{"formula": "Ru3NbTi2", "sg": "P4/mmm", "xc": "BLYP", "calculated band gap E_g [eV]": 0.00}
{"formula": "Li3Au", "sg": "Fm-3m", "xc": "r2SCAN", "calculated band gap E_g [eV]": 0.00}
{"formula": "AlScO3", "case": "sheet", "xc": "PBE", "calculated band gap E_g [eV]": 2.28}
{"formula": "CdPbSeTe", "sg": "R3m", "case": "+3% uniaxial deformation along [11-20]", "xc": "LDA", "calculated band gap E_g [eV]": 0.00}
{"formula": "Ru3ThSi2", "sg": "P6/mmm", "case": "+3% isotropic strain within the (11-20) plane", "xc": "LDA", "calculated band gap E_g [eV]": 0.00}
{"formula": "AlTa3C2 MAX phase", "case": "+2% uniaxial deformation along [0001]", "xc": "LDA", "calculated band gap E_g [eV]": 0.00}
{"formula": "B19 MoIr", "sg": "Pmma", "case": "+1% uniaxial strain along [010]", "experiment": "unstrained MoIr (Pmma): band gap 0 eV (a metal, no gap)", "xc": "r2SCAN", "calculated band gap E_g [eV]": 0.00}
{"formula": "In2Ni3PBr", "sg": "R3m", "xc": "r2SCAN", "calculated band gap E_g [eV]": 0.00}
{"formula": "InAgSe2", "sg": "R-3m", "experiment": "InAgSe2 (I-42d): band gap 1.18 eV", "xc": "PBEsol+D3", "calculated band gap E_g [eV]": 0.00}
{"formula": "ordered In0.75Ga0.25Se", "case": "sheet", "xc": "HSE06@PBE", "calculated band gap E_g [eV]": 2.05}
{"formula": "Al3AsSb2", "sg": "P3m1", "xc": "r2SCAN+D3(BJ)-ATM", "calculated band gap E_g [eV]": 0.72}
{"formula": "LuOBiS2", "sg": "P4/nmm", "xc": "PBE", "remark": "doubtful: the k-points may have missed a band edge, or a crossing of bands", "calculated band gap E_g [eV]": 0.85}
{"formula": "NbAs", "sg": "I4_1md", "case": "-1% isotropic strain within the (001) plane", "experiment": "unstrained NbAs (I41md): band gap 0 eV (a metal, no gap)", "xc": "LAK", "calculated band gap E_g [eV]": 0.00}
{"formula": "tetragonal PdO", "sg": "P4_2/mmc", "experiment": "optical gap 0.8 eV (298 K, Kramers-Kronig analysis)", "xc": "revPBE", "calculated band gap E_g [eV]": 0.00}
{"formula": "Ga5InN6", "sg": "Cm", "case": "+4.5% isotropic strain within the (001) plane", "xc": "LDA", "calculated band gap E_g [eV]": 0.79}
{"formula": "Sn4AsF4Cl", "sg": "Cm", "case": "+3% biaxial strain in the (010) plane", "xc": "vdW-DF2", "calculated band gap E_g [eV]": 0.57}
{"formula": "PbSi5C5Sn", "sg": "P3m1", "case": "+1.6% isotropic strain within the (0001) plane", "xc": "rev-vdW-DF2", "calculated band gap E_g [eV]": 0.00}
{"formula": "Mn3SnN", "sg": "Pm-3m", "case": "on the lattice of Mn3GaN", "xc": "PBE", "calculated band gap E_g [eV]": 0.00}
{"formula": "perovskite CrSrO3", "xc": "WC", "calculated band gap E_g [eV]": 0.00}
{"formula": "MgZnTe2", "sg": "P-4m2", "xc": "PBEsol", "calculated band gap E_g [eV]": 1.53}
{"formula": "AuScGe", "sg": "P6_3mc", "case": "at p = 5 GPa", "xc": "PBE", "calculated band gap E_g [eV]": 0.00}
{"formula": "KLaMg2O4", "sg": "P4/mmm", "case": "-3% biaxial strain in the (001) plane", "xc": "PBE", "calculated band gap E_g [eV]": 0.90}
{"formula": "Li4NH", "sg": "I4_1/a", "xc": "PBE0@PBE", "calculated band gap E_g [eV]": 3.75}
{"formula": "h-BN", "case": "+0.8% uniaxial deformation along [11-20]", "experiment": "unstrained BN (hexagonal, P63/mmc): band gap 5.9 eV", "xc": "LDA", "calculated band gap E_g [eV]": 3.09}